Simulation summary

| Compound | Symmetry | Case | expt. | Theory | Remark | Result |
|---|---|---|---|---|---|---|
| half-Heusler AsIrZr | - | - | - | r²SCAN | - | incompressibility 170 GPa |
| tetraphosphorus octoxide | C2/c | (100) face | - | r²SCAN+rVV10 | - | surface energy per unit area 0.25 J/m2 |
| NaYI4 | P2/m | - | - | an estimate of Ce³⁺'s light (r²SCAN+U ΔSCF and a learned potential's force constants, scaled to measurement) | - | estimated Ce³⁺ 5d–4f photoluminescence (PL) energy 2.68 eV |
| α-NbPt₃ | - | (102) face | - | r²SCAN | - | surface energy per unit area 2.22 J/m2 |
| L12 Pt3Sn | Pm-3m | - | - | LDA | - | shear modulus 69 GPa; Young's modulus 190 GPa |
| Ga₂LaNiRh | P4/nmm | - | - | r²SCAN | - | D_calc 8.14 g/cm³; energy above the convex hull of competing phases -8 meV per atom; crystal binding energy relative to isolated atoms 4.68 eV/atom; DOS at the Fermi level 0.47 per eV per atom |
| β-silicon nitride | P6₃/m | (11-20) face | Si3N4 (phase not stated): mean surface energy 1.8 J/m² (powder, clean, not oxidised) | r²SCAN | - | surface energy per unit area 2.16 J/m2 |
| defect chalcopyrite CdAl2S4 | I-4 | neutral Al vacancy | - | r²SCAN | - | change in net spin moment caused by a single vacancy 1 μ_B |
| atokite (Pd₃Sn) | - | (111) face | - | RPBE | - | RPBE adsorption energy of H -0.518 eV; ΔE_CO* (RPBE) -1.50 eV; H adsorption energy minus CO adsorption energy (RPBE) 0.98 eV |
| PtTm | Pnma | - | - | r²SCAN | 4f levels left out | calculated band-gap energy 0.00 eV |
| Ba2Sb2S5 | Pca21 | - | - | the study of doping limits (r²SCAN+rVV10, against HSE06's band edges) | - | E_pin(p-type) − E_VBM -0.24 eV |
| Ge5Te6 | C2/m | (13-1) surface | - | r²SCAN | - | surface energy per unit area 0.12 J/m2 |